Y$_3$InO$_6$ (Ia-3)
functional: DFT-HSE06
calculated band-gap energy: 4.02 eV
measured: Y1.5In0.5O3 (alloy, Ia-3): band gap 4.7 eV (film, UV-vis transmission)

Y6IrO12 (R-3)
functional: r²SCANh
calculated band-gap energy: 2.00 eV

ordered GaSb$_{0.25}$As$_{0.75}$ (P-43m)
functional: G0W0 with spin-orbit coupling
calculated band-gap energy: 0.75 eV
measured: GaSb0.25As0.75 (alloy, F-43m): band gap 1.08 eV (film, 300 K, photoemission)

V2OF5 (P1)
functional: DFT-HSE06
calculated band-gap energy: 2.48 eV

CaTi$_2$SnO$_6$ (Pmn2$_1$)
functional: DD-r²SCANH with spin-orbit coupling
calculated band-gap energy: 2.13 eV

cubic GeTe (Fm-3m)
functional: DFT-HSE06
calculated band-gap energy: 0.54 eV
measured: GeTe (amorphous): optical gap 0.52 eV (298 K, photon energy where absorption coefficient is 100 cm-1)

Ba2In2O5 (Pbca)
functional: DFT-HSE06
calculated band-gap energy: 3.38 eV
measured: Ba2In2O5 (Ima2): optical gap 2.94 eV (at an unstated temperature, by diffuse reflectance spectroscopy, on a polycrystal)

ordered Cd$_{0.25}$Zn$_{0.75}$S (P-43m)
functional: DFT-HSE06
calculated band-gap energy: 2.99 eV
measured: Cd0.25Zn0.75S (alloy, P63mc): band gap 3.2 eV (film, optical absorption)

Cu2CdSiS4 (Pmn21)
functional: an optimally tuned hybrid with spin-orbit coupling
calculated band-gap energy: 2.61 eV
measured: band gap 2.52 eV (powder, UV/Vis/NIR diffuse reflectance)

Ag$_2$ZnSiSe$_3$S (Cm)
functional: DFT-HSE06
calculated band-gap energy: 1.52 eV

lithium magnesium germanate (Pmn2$_1$)
functional: DFT-HSE06
calculated band-gap energy: 5.87 eV
measured: band gap 5.47 eV (orthorhombic Pmn2_1, powder, 300 K, diffuse reflectance spectroscopy)

galena (lead sulfide)
functional: DFT-HSE06
calculated band-gap energy: 0.80 eV
measured: band gap 0.41 eV (cubic, 298 K)

Ga$_2$AlN$_3$ (Cmc2$_1$)
functional: DD-r²SCANH with spin-orbit coupling
calculated band-gap energy: 4.69 eV
measured: Ga2AlN3 (alloy, P63mc): band gap 4.09 eV (film, photoluminescence peak)

Al4Sb3As (P-43m)
functional: DFT-HSE06
calculated band-gap energy: 1.42 eV

polonium dioxide (Fm-3m)
functional: PBE0
calculated band-gap energy: 3.29 eV

CsNdHgTe3 (Cmcm)
functional: DFT-HSE06
remark: 4f levels left out
calculated band-gap energy: 1.70 eV

Zn$_3$BeS$_4$ (I-42m)
functional: B3LYP
calculated band-gap energy: 4.04 eV

orthorhombic-I zirconia (Pbca)
functional: HSE06+D3
calculated band-gap energy: 5.50 eV
measured: ZrO2 (P21/c): band gap 5.5 eV

Gd$_3$FeO$_6$ (Cmc2$_1$)
functional: DFT-HSE06
calculated band-gap energy: 4.35 eV

AcAlO3 (Pm-3m)
functional: DFT-HSE06
calculated band-gap energy: 5.60 eV

perovskite gadolinium scandate
functional: DFT-HSE06
calculated band-gap energy: 6.20 eV

TaCoP (Pnma)
functional: DFT-r2SCAN
calculated band-gap energy: 0.00 eV

Al$_2$CS (R-3m)
functional: DFT-r2SCAN
calculated band-gap energy: 2.90 eV

SrSc2O4 (Pnma)
functional: DFT-HSE06
calculated band-gap energy: 5.15 eV